First-principles data

We ran DFT-PBE on LuCoAl2 (space group Cmcm) and found that its formation energy per atom is -0.54 eV atom⁻¹.
We ran DFT-r2SCAN on Lu2Fe2Ga2C (space group C2/m) and found that its formation energy per atom is -0.45 eV atom⁻¹.
When Fe$_2$KLiO$_4$ (space group P6$_3$22, no. 182) is calculated with DFT-r2SCAN, the formation energy per atom is -1.84 eV atom⁻¹.
We ran DFT-r2SCAN on As$_2$Ba$_2$CoMn$_2$O$_2$ (space group I4/mmm, no. 139) and found that its formation energy per atom is -1.43 eV atom⁻¹.
We ran DFT-r2SCAN on TcO₅S (space group Pna2₁) and found that its formation energy per atom is -1.44 eV atom⁻¹.
We ran r²SCAN+U on AsFNi$_2$O$_4$ (space group I4$_1$/amd, no. 141) and found that its formation energy per atom is -1.58 eV atom⁻¹.
We ran r²SCAN+rVV10 on Cu(OH)F (space group P21) and found that its formation energy per atom is -1.31 eV atom⁻¹.
We ran r²SCAN+rVV10 on CuAuS (space group Cmcm) and found that its formation energy per atom is -0.11 eV atom⁻¹.
When TlFeF6 (space group P-31c) is calculated with r²SCAN+U, the formation energy per atom is -2.30 eV atom⁻¹.
Experimentally, SiO2 (C2/c) has a formation enthalpy of -906.31 kJ/mol (coesite, 298 K). We ran DFT-r2SCAN on coesite (SiO2) (space group C2/c) and found that its formation energy per atom is -3.01 eV atom⁻¹.
We ran DFT-PBE on Ge$_3$HfIr$_3$Ta$_2$ (space group Imm2, no. 44) and found that its formation energy per atom is -0.62 eV atom⁻¹.
We ran r²SCAN+rVV10 on Br$_5$ClPdTl$_2$ (space group I4, no. 79) and found that its formation energy per atom is -0.71 eV atom⁻¹.
When AgCl$_8$CrLi$_4$ (space group Cmmm, no. 65) is calculated with r²SCAN+U, the formation energy per atom is -1.66 eV atom⁻¹.
When CdS (F-43m) is measured, the formation enthalpy is -147.6 kJ/mol (powder, 298 K, oxide melt drop solution calorimetry). We ran r²SCAN+rVV10 on zinc-blende CdS (space group F$\bar{4}$3m, no. 216) (spin polarization neglected) and found that its formation energy per atom is -0.78 eV atom⁻¹.
When CuITe (space group P4$_1$22, no. 91) is calculated with r²SCAN+rVV10, the formation energy per atom is -0.13 eV atom⁻¹.
When Br$_4$CsIn (space group Cmc2$_1$, no. 36) is calculated with r²SCAN+rVV10, the formation energy per atom is -1.35 eV atom⁻¹.
We ran DFT-r2SCAN on Pd$_6$SbTm (space group P4/mmm, no. 123) and found that its formation energy per atom is -0.67 eV atom⁻¹.
When SmTlPb2 (space group P4/mmm) is calculated with DFT-r2SCAN, the formation energy per atom is -0.44 eV atom⁻¹.
When Hf4Sb2H (space group I4/mmm) is calculated with DFT-r2SCAN, the formation energy per atom is -0.49 eV atom⁻¹.
We ran r²SCAN+U on CoF$_6$Fe (space group P2$_1$/c, no. 14) and found that its formation energy per atom is -2.38 eV atom⁻¹.
We ran DFT-PBE on B$_4$Ir$_4$Nd (space group P4$_2$/n, no. 86) and found that its formation energy per atom is -0.56 eV atom⁻¹.
Experimentally, B4Na2O7 (phase not stated) has a formation enthalpy of -3291.1 kJ/mol (298 K). We ran DFT-r2SCAN on B$_4$Na$_2$O$_7$ (space group C2, no. 5) and found that its formation energy per atom is -2.43 eV atom⁻¹.
When Al$_6$MoPt (space group P4/nmm, no. 129) is calculated with DFT-r2SCAN, the formation energy per atom is -0.23 eV atom⁻¹.
Experimentally, Mn2O3 (cubic, Ia-3) has a formation enthalpy of -2.013 eV/atom (293 K). We ran r²SCAN+U on Mn2O3 (space group C2/m) and found that its formation energy per atom is -1.93 eV atom⁻¹.
When Fe2VF6 (space group P42/mnm) is calculated with DFT-r2SCAN, the formation energy per atom is -2.59 eV atom⁻¹.
We ran HSEsol on As$_2$BeNa$_2$ (space group P$\bar{4}$2$_1$m, no. 113) and found that its formation energy per atom is -0.39 eV atom⁻¹.
We ran r²SCAN+U on BaCoO$_3$ (space group Pbcm, no. 57) and found that its formation energy per atom is -1.83 eV atom⁻¹.
When Ga$_2$IrLa (space group Cmcm, no. 63) (spin polarization neglected) is calculated with DFT-r2SCAN, the formation energy per atom is -0.79 eV atom⁻¹.
We ran DFT-PBE on Ca4Rh5Pt3 (space group R-3m) and found that its formation energy per atom is -0.63 eV atom⁻¹.
When CuF$_9$Tl$_7$ (space group C2/m, no. 12) is calculated with DFT-r2SCAN, the formation energy per atom is -1.82 eV atom⁻¹.
In experiments on CCdO3 (R-3c), the formation enthalpy is -750.6 kJ/mol. When CCdO$_3$ (space group Pnma, no. 62) is calculated with DFT-r2SCAN, the formation energy per atom is -1.47 eV atom⁻¹.
When As$_2$Cs$_2$Ni (space group Cmcm, no. 63) is calculated with DFT-r2SCAN, the formation energy per atom is -0.55 eV atom⁻¹.